First-principles data

A two-dimensional (2D) nanosheet of InBr3 was studied in r²SCAN, where its cell length a equals 6.812 Å, its mean nearest-neighbour (NN) spacing equals 2.699 Å and its thickness d from the bottommost to the topmost atom equals 3.109 Å.
A sheet of CrGeTe3 (on the lattice of CrSiTe3) was studied in HSE03, where its CBM depth below vacuum equals 4.2 eV.
Zn3CS (P3m1) was studied in MACE-MPA-0 (machine-learned potential), where its ΔH_f equals 0.3 eV per atom.
Within optB88-vdW, Cu2MnSn (Cmcm) ((100) in-plane biaxial strain of -2.25%, no out-of-plane cell relaxation) is found to have a net magnetic moment μ of 0.8 Bohr magnetons per atom. In experiments on unstrained Cu2MnSn (Fm-3m), the saturation moment per atom is 1.02 μB.
sulvanite Cu3NbS4 (P-43m) was studied in GGA-PBEsol (remark: without LO-TO splitting), where its maximum zone-center phonon frequency (no LO-TO splitting) equals 431 cm⁻¹. As measured, it has a highest zone-centre phonon of 440 cm⁻¹ (infrared reflectivity).
Within GGA-PBEsol, ScGaN2 (I41/amd) is found to have a V/N of 10 Å³/atom.
Within HSE06@PBE, InGaO3 (R3c) (+1% biaxial strain in the (10-10) plane) is found to have a theoretical lowest direct band-gap energy E_dir of 3.238 eV. When unstrained InGaO3 (β-Ga2O3 type, C2/m) is measured, the band gap is 3.3 eV (approximate).
AlB2N2P (P3m1) was studied in GGA-PBEsol, where its V/N equals 9 Å³/atom.
Within GGA-PBE, TaV3C4 (Pm-3m) (remark: without LO-TO splitting) is found to have a maximum zone-center phonon frequency (no LO-TO splitting) of 724 cm⁻¹.
Within LDA, Ge4N4OS (Cm) (under uniaxial strain of +2% in the [010] direction) is found to have a CBM effective mass of 0.29 m₀.
full-Heusler Co2FeAl was studied in revPBE, where its net magnetic moment μ equals 1.3 Bohr magnetons per atom. As measured, it has a saturation moment per atom of 1.32 μB (low temperature compared to Tc, SQUID magnetometry).
Within GGA-PBEsol, YScTa2O8 (P2) (remark: doubtful: it includes the strain energy of another functional's geometry) is found to have a ΔH_f of -3.5 eV per atom.